Simulation summary

We ran r2SCAN on HfTi3O8 (space group Immm) and found that its formation energy is -3.41 eV/atom. We ran PET-MAD-S 1.6 (machine-learned potential) on K₃BiSbCl₉ (space group P3m1, trigonal) and found that its volume is 32.7 A^3/atom. When ordered RuGe₀.₅Si₀.₅ (space group Pmn2₁, orthorhombic) (-1% (001) biaxial strain) is calculated with LDA, the theoretical VBM–CBM gap is 0.00 eV. Experimentally, unstrained RuGe0.5Si0.5 (alloy, P213) has a band gap of 0.2 eV (electrical transport). We ran PBE on cubic titanium(IV) carbide (+2% (111) biaxial strain) (remark: doubtful) and found that its average Fermi velocity is 5.217 10⁵ m/s. When a 2D slab of W₃S₅Se is calculated with GFN1-xTB (tight binding), the electron effective mass m* is 0.41 m_e. When titanium(IV) oxide (space group P3₂21, trigonal) (in the SnO₂ lattice) is calculated with HSE03, the theoretical lowest direct bandgap is 5.019 eV. In the lab, unstrained TiO2 (anatase, I41/amd) shows a smallest direct gap of 3.5 eV. We ran HSE06@PBE on ordered WSe₀.₂₅S₁.₇₅ (space group Cm, monoclinic) and found that its theoretical VBM–CBM gap is 1.32 eV. When Pb₂ZrHfO₆ (space group P4/mmm, tetragonal) (in the Pb₂ZrTiO₆ lattice) is calculated with PBE, the average nearest-neighbor distance is 2.205 Å and the ⟨d⟩ from the Hf site to its 6 NNs is 2.040 Å. We ran PBE+D3(BJ) on SbB₇N₈ (space group P6̄m2, hexagonal) and found that its formation energy is 0.36 eV/atom. We ran BLYP on MnAl₃ (space group Pm3̄m, cubic) and found that its volume is 15.0 A^3/atom. When scheelite thorium orthogermanate is calculated with PBEsol, the electron effective mass m* is 0.57 m_e. We ran PET-OMAD-S+D3(BJ) (machine-learned potential) on chalcopyrite zinc tin diphosphide (space group I4̄2d, tetragonal) (+0.8% (100) biaxial strain) and found that its strain energy per atom is 0.814 meV atom⁻¹ and its mean in-plane stress (negative in compression) is 0.755 GPa. When Sc3In2N5 (space group R-3m) (-2.4% uniaxial strain along [0001]) is calculated with PBEsol, the volume is 11.6 A^3/atom. We ran rVV10 on Pb₂SnTiS₆ (space group Pm, monoclinic) and found that its formation energy is -0.73 eV/atom. When NiCuAl₂ (space group P4/mmm, tetragonal) is calculated with MACE-MPA-0 (machine-learned potential) (remark: without LO-TO splitting), the highest-frequency Γ mode without LO–TO splitting is 328 cm-1. We ran SevenNet-l3i5 (machine-learned potential) on MnP-type NiSi (space group Pnma) (-1.5% biaxial strain in the (001) plane) and found that its strain energy per atom is 3.730 meV atom⁻¹ and its mean in-plane stress (negative in compression) is -3.308 GPa.